Co1 Ir1 Ni1 Si6 in I4mm, tetragonal / PBE / mass density 6.345 g/cm^3 / mean nearest-neighbor separation 2.353 angstrom / unit-cell parameter a 3.864 angstrom / lattice parameter c 16.77 angstrom / ⟨d⟩ from the Ir site to its 8 NNs 2.465 angstrom
S1 Se3 V2 in P3m1, trigonal / PBE+D3(BJ) / mass density 5.534 g/cm^3 / mean nearest-neighbor separation 2.435 angstrom / unit-cell parameter a 3.255 angstrom / lattice parameter c 12.12 angstrom / ⟨d⟩ from the V site to its 6 NNs 2.448 angstrom
As2 Nb1 in I4/mmm, tetragonal / PBE+D3(BJ) / mass density 8.279 g/cm^3 / mean nearest-neighbor separation 2.755 angstrom / unit-cell parameter a 3.393 angstrom / lattice parameter c 8.458 angstrom / ⟨d⟩ from the Nb site to its 8 NNs 2.765 angstrom [measured: As2 Nb1 (monoclinic, C2/m): density = 7.41 g/cm³]
Cd4 S3 Se1 in P3m1, trigonal / PBE / mass density 4.804 g/cm^3 / mean nearest-neighbor separation 2.582 angstrom / unit-cell parameter a 4.242 angstrom / lattice parameter c 13.86 angstrom / ⟨d⟩ from the Cd site to its 4 NNs 2.599 angstrom
Cd2 S1 Se1 in P3m1, trigonal, P3m1 ordered phase, 17% dissimilar pairs / PBEsol / mass density 5.263 g/cm^3 / mean nearest-neighbor separation 2.568 angstrom / unit-cell parameter a 4.217 angstrom / lattice parameter c 20.64 angstrom
CrP in P63/mmc / PBEsol / mass density 5.799 g/cm^3 / mean nearest-neighbor separation 2.299 angstrom / unit-cell parameter a 3.037 angstrom / lattice parameter c 5.947 angstrom / ⟨d⟩ from the P site to its 6 NNs 2.299 angstrom [measured: CrP (Pnma): density = 5.484 g/cm³ (X-ray)]
Ag6 C1 Se1 in P-6m2, hexagonal / PBEsol / mass density 8.988 g/cm^3 / mean nearest-neighbor separation 2.443 angstrom / unit-cell parameter a 4.460 angstrom / lattice parameter c 7.916 angstrom / mean first-shell distance ⟨R⟩ for the Ag site 2.651 angstrom
Se2 Sn1 Zn1 in R-3m, rhombohedral / rev-vdW-DF2 / mass density 5.172 g/cm^3 / mean nearest-neighbor separation 2.610 angstrom / unit-cell parameter a 4.013 angstrom / lattice parameter c 47.25 angstrom / mean first-shell distance ⟨R⟩ for the Se site 3.075 angstrom
Nb6 Pd1 Pt1 in P4/mmm, tetragonal / PBE / mass density 10.31 g/cm^3 / mean nearest-neighbor separation 2.825 angstrom / unit-cell parameter a 4.496 angstrom / lattice parameter c 6.846 angstrom / ⟨d⟩ from the Nb site to its 12 NNs 2.943 angstrom
Al1 Ru2 W1 in P4/mmm, tetragonal / PBE / mass density 12.04 g/cm^3 / mean nearest-neighbor separation 2.626 angstrom / unit-cell parameter a 3.002 angstrom / lattice parameter c 6.319 angstrom / ⟨d⟩ from the W site to its 8 NNs 2.688 angstrom
Nb1 Si2 Ti1 in Cmmm, orthorhombic / PBE / mass density 5.324 g/cm^3 / mean nearest-neighbor separation 2.583 angstrom / unit-cell parameter a 3.581 angstrom / b 4.547 angstrom / lattice parameter c 7.546 angstrom / ⟨d⟩ from the Nb site to its 12 NNs 2.839 angstrom
C in R-3 / r2SCAN / mass density 3.538 g/cm^3 / mean nearest-neighbor separation 1.490 angstrom / unit-cell parameter a 6.353 angstrom / lattice parameter c 3.871 angstrom / ⟨d⟩ from the C site to its 4 NNs 1.586 angstrom [measured: C (phase not stated): density = 2250 kg/m³, or 2.25 g/cm³ (293 K, not diamond)]
beta-Si3N4 in P63/m, started as P63 / PBEsol / mass density 3.179 g/cm^3 / mean nearest-neighbor separation 1.736 angstrom / unit-cell parameter a 7.625 angstrom / lattice parameter c 2.910 angstrom / minimum pair distance r_min around Si sites 1.733 angstrom [measured: density = 3.1 g/cm³ (β, ceramic, hot-pressed), a = 7.603, c = 2.909 Å (β)]
vacancy-ordered double perovskite Rb2SnBr6 in Fm-3m, cubic, under biaxial strain of -0.5% in the (110) plane / PBE / mass density 3.864 g/cm^3 / mean nearest-neighbor separation 2.921 angstrom / distance from bromine to the closest atom in its first coordination shell 2.649 angstrom / d_max from Br to its first coordination shell 2.651 angstrom / lattice strain Δd/d0 of the (110) planes 0.360 %
Br4 Cl1 K5 in I4/mmm, tetragonal / PBE / mass density 2.487 g/cm^3 / mean nearest-neighbor separation 3.283 angstrom / unit-cell parameter a 4.705 angstrom / lattice parameter c 33.22 angstrom / ⟨d⟩ from the K site to its 6 NNs 3.325 angstrom
CuBi2O6 in P42/mnm / r2SCAN / mass density 8.372 g/cm^3 / mean nearest-neighbor separation 2.050 angstrom / unit-cell parameter a 4.808 angstrom / lattice parameter c 9.912 angstrom / ⟨d⟩ from the Cu site to its 6 NNs 2.038 angstrom
Al4 S1 Se1 Te2 in P3m1, trigonal / PBE+D3(BJ) / mass density 3.701 g/cm^3 / mean nearest-neighbor separation 2.519 angstrom / unit-cell parameter a 3.856 angstrom / lattice parameter c 16.53 angstrom / ⟨d⟩ from the Al site to its 4 NNs 2.541 angstrom
Cd3 O4 Zn1 in C2/m, monoclinic / PBE / mass density 7.637 g/cm^3 / mean nearest-neighbor separation 2.270 angstrom / unit-cell parameter a 10.95 angstrom / b 3.288 angstrom / lattice parameter c 5.729 angstrom / β angle of the conventional unit cell 100.1 deg
In3 Mn2 Rh2 Sb1 in Pm, monoclinic / PBE / mass density 8.851 g/cm^3 / mean nearest-neighbor separation 2.734 angstrom / unit-cell parameter a 5.545 angstrom / b 4.460 angstrom / lattice parameter c 11.87 angstrom / β angle of the conventional unit cell 91.99 deg
Zr2RuNb2N5 in R3m / PBEsol / mass density 8.316 g/cm^3 / mean nearest-neighbor separation 2.183 angstrom / unit-cell parameter a 3.180 angstrom / lattice parameter c 36.88 angstrom / ⟨d⟩ from the Ru site to its 6 NNs 2.131 angstrom
Al1 In1 O7 Zn4 in P6_3/mmc, hexagonal / PBE / mass density 5.482 g/cm^3 / mean nearest-neighbor separation 1.981 angstrom / unit-cell parameter a 3.292 angstrom / lattice parameter c 33.26 angstrom / ⟨d⟩ from the Al site to its 5 NNs 1.900 angstrom [measured: a = 3.277, c = 32.72 Å ((1,4)-type)]
HfPdSi in Pnma / PBEsol / mass density 11.01 g/cm^3 / mean nearest-neighbor separation 2.548 angstrom / unit-cell parameter a 6.522 angstrom / b 3.850 angstrom / lattice parameter c 7.520 angstrom / ⟨d⟩ from the Pd site to its 6 NNs 2.604 angstrom [measured: a = 6.57, b = 3.874, c = 7.565 Å (diffraction, on the paper's own axes)]
B4 Cr1 Mn1 in Pmmm, orthorhombic / PBEsol (remark: not the ground state) / mass density 5.652 g/cm^3 / mean nearest-neighbor separation 1.888 angstrom / unit-cell parameter a 2.877 angstrom / b 2.969 angstrom / lattice parameter c 5.165 angstrom / ⟨d⟩ from the Cr site to its 12 NNs 2.244 angstrom
Mg1 S1 Se2 Sn2 in P-3m1, trigonal / PBE / mass density 5.044 g/cm^3 / mean nearest-neighbor separation 2.860 angstrom / unit-cell parameter a 4.120 angstrom / lattice parameter c 10.12 angstrom / ⟨d⟩ from the Sn site to its 6 NNs 2.975 angstrom
Si4 Ta1 Ti1 in Amm2, orthorhombic / PBE / mass density 6.431 g/cm^3 / mean nearest-neighbor separation 2.520 angstrom / unit-cell parameter a 3.591 angstrom / b 3.558 angstrom / lattice parameter c 13.79 angstrom / ⟨d⟩ from the Ta site to its 10 NNs 2.722 angstrom
Ga2 Se1 Te1 in P4/mmm, tetragonal / r2SCAN / mass density 6.242 g/cm^3 / mean nearest-neighbor separation 3.022 angstrom / unit-cell parameter a 3.493 angstrom / lattice parameter c 7.544 angstrom / ⟨d⟩ from the Ga site to its 13 NNs 3.235 angstrom
RbScH4 in I-4m2 / PBEsol / mass density 2.382 g/cm^3 / mean nearest-neighbor separation 2.057 angstrom / unit-cell parameter a 7.885 angstrom / lattice parameter c 3.015 angstrom / ⟨d⟩ from the Sc site to its 4 NNs 1.942 angstrom
O5 Ta1 V1 in I4mm, tetragonal / PBE / mass density 4.260 g/cm^3 / mean nearest-neighbor separation 1.814 angstrom / unit-cell parameter a 5.137 angstrom / lattice parameter c 9.214 angstrom / ⟨d⟩ from the V site to its 5 NNs 1.807 angstrom
TaSTe in F-43m / PBE / mass density 7.521 g/cm^3 / mean nearest-neighbor separation 2.595 angstrom / unit-cell parameter a 10.64 angstrom / ⟨d⟩ from the Ta site to its 3 NNs 2.429 angstrom
Al3 Ga1 In2 P6 in Cm, monoclinic / PBE / mass density 3.473 g/cm^3 / mean nearest-neighbor separation 2.411 angstrom / unit-cell parameter a 14.83 angstrom / b 3.985 angstrom / lattice parameter c 9.510 angstrom / β angle of the conventional unit cell 105.6 deg
WN in C2/m / PBE / mass density 13.78 g/cm^3 / mean nearest-neighbor separation 2.072 angstrom / unit-cell parameter a 4.039 angstrom / b 3.938 angstrom / lattice parameter c 6.123 angstrom / β angle of the conventional unit cell 101.8 deg [measured: WN (hexagonal, P-6m2): density = 15940 kg/m³]
GeSiO4 in I-4m2 / PBEsol / mass density 4.710 g/cm^3 / mean nearest-neighbor separation 1.802 angstrom / unit-cell parameter a 3.621 angstrom / lattice parameter c 8.857 angstrom / ⟨d⟩ from the Ge site to its 6 NNs 1.878 angstrom